HfO2: the (−111) surface of monoclinic HfO2 with 2 F and 2 H added, and 1 O removed, structure fc70f2 by PBEsol => energy referenced to the starting point -2.87 eV
Zn(OH)2 (P212121) by r²SCAN => atomic volume 10 Å³/atom [lab value: volume 10.66 Å³/atom (120 K, diffraction)]